First-principles data

- uranium dibismuthide (UBi₂) [P4/nmm]: rVV10 (remark: not the ground state) calculated band gap 0.00 eV; vs measured: band gap = 0 eV (a metal, no gap)
- carbon dioxide (CO₂) [Pa3̄]: DD-RSH-CAM calculated band gap 12.68 eV
- Mn₃CdO₄ [R3̄m]: DFT-PBEsol (remark: doubtful: the gap is so narrow that the bands may be crossed or inverted) calculated band gap 0.10 eV
- VPt₃Se₆Te₂ [P3m1], ε = +2% along [112̄0], all other strain components zero: SCAN+rVV10 calculated band gap 0.00 eV
- PdAlSn [R3m], at the lattice parameters of PdInSn: MS-PBEl calculated band gap 0.00 eV
- Ir₅Zn₃ [Cmmm]: DFT-HSE06 calculated band gap 0.00 eV
- Al₄ZrTi₂O₁₂ [R3̄], +3% [112̄0] uniaxial strain: DFT-r2SCAN calculated band gap 3.39 eV
- Ba₂CoB₂O₆ [R3̄m], ε_biax = +1.2% in the (0001) plane: mBEEF calculated band gap 0.00 eV
- ordered AuAl₀.₅In₀.₅O₂ [R3̄m]: DFT-PBEsol calculated band gap 0.00 eV
- cubic calcium metasilicate perovskite, ε = -4.5% along [001], all other strain components zero: DFT-PBEsol calculated band gap 4.60 eV
- MgCdZn₄Te₆ [Cm]: LC-ωPBE calculated band gap 6.72 eV
- Ca₄TiN₄ [P1̄]: optPBE-vdW calculated band gap 1.60 eV
- thionyl chloride (SOCl₂) [P2₁/c], pressurized to 1 GPa: DD-PBE0 calculated band gap 5.77 eV
- HfSnTeS₃, two-dimensional (2D) nanosheet: HISS calculated band gap 0.00 eV
- FeF3 [Pm-3m], spins 90° spiral: DFT (LDA) calculated band gap 0.00 eV
- LaAu₂Li₂ [I4/mmm], ε_biax = -0.8% in the (001) plane: AM05 calculated band gap 0.00 eV